Computed values

compound & symmetry & case & lab value & theory & workfunction [eV] \\
\hline
(010)-oriented CoNiCuAl3 surface & Amm2 & t_film = 8.2 Å & - & r²SCAN & 4.76 \\
(100)-oriented anti-rutile dititanium nitride surface & - & t_film = 5.0 Å & - & GGA-PBEsol & 2.57 \\
(11-20)-oriented IrRh2 surface & P-3m1 & t_film = 6.8 Å & - & GGA-PBE & 4.60 \\
(100)-oriented silver metagermanate surface & Pmmn & t_film = 4.6 Å & - & GGA-PBE & 5.20 \\
(100)-oriented Hf3Ge2 surface & P4/mbm & t_film = 3.5 Å & - & GGA-PBE & 4.01 \\
(010)-oriented NbW2Mo2 surface & Cm & t_film = 6.8 Å & - & GGA-PBE & 4.68 \\
(0001)-oriented alpha-titanium surface & P6_3/mmc & t_film = 6.8 Å & work function = 4.45 eV (hcp, (0001) face) & DFT-LDA & 4.73 \\
(001)-oriented Zr3CN2 surface & I4/mmm & t_film = 6.9 Å & - & GGA-PBEsol & 2.42 \\
(101)-oriented RhPb2 surface & I4/mcm & t_film = 4.4 Å & - & GGA-PBEsol & 4.16 \\
(10-10)-oriented hcp technetium surface & - & t_film = 14.1 Å & Tc (P63/mmc): work function = 4.58 eV (polycrystal) & rev-vdW-DF2 & 4.80 \\
RuCoGeSi & P21 & (100) surface, 13.9 Å film & - & GGA-PBEsol & 4.41 \\
(10-10)-oriented Ta2VC3 surface & P-3m1 & t_film = 10.8 Å & - & revPBE & 3.78 \\
1T'-molybdenum ditelluride & - & sheet, 2 ML & MoTe2 (1T' (monoclinic), P21/m): work function = 4.5 eV (film, UPS) & PBE+D3(BJ) & 4.43 \\
β-SbO2 & C2/c & (110) surface, 10.1 Å film & - & LAK & 5.56 \\
(001)-oriented TiGeSi surface & C2/c & t_film = 10.7 Å & - & RPBE & 3.72 \\
ordered Hf0.5Ti0.5SSe & - & chlorine dopant on a sulfur site in a sheet, site fraction 1/12 & - & GGA-PBEsol & 5.30 \\
hafnium pentatelluride & Cmcm & sheet, 2 ML & - & DFT-LDA & 4.66 \\
(100)-oriented AgCuIn4 surface & I422 & t_film = 13.7 Å & - & PBE+D3(BJ) & 3.90 \\
(11-20)-oriented TiMoC surface & P3m1 & t_film = 6.0 Å & - & GGA-PBE & 3.52 \\
RuIr & P4/mmm & (110) surface, 7.7 Å film & - & DFT-LDA & 5.60 \\
LiZn3 & P63/mmc & (0001) surface, 8.7 Å film & - & GGA-PBEsol & 4.18 \\
(111)-oriented PdPt3 surface & Pm-3m & t_film = 4.6 Å & - & GGA-PBEsol & 5.70 \\
silicon & - & (001) film, thickness of about 10 Å, with substitution of the outermost Si by Ge & - & DFT-LDA & 4.41 \\
(001)-oriented tricobalt boride surface & Pnma & t_film = 10.9 Å & - & r²SCAN+rVV10 & 4.85 \\